At the MACE-MPA-0 (machine-learned potential) level, B11 TiCu shows a V/N of 14 A^3/atom. Measurements on it find a volume of 14.22 Å³/atom (diffraction). At the DFT (LDA) level, Mo3Ni intermetallic (Pm-3m) shows a V/N of 14 A^3/atom.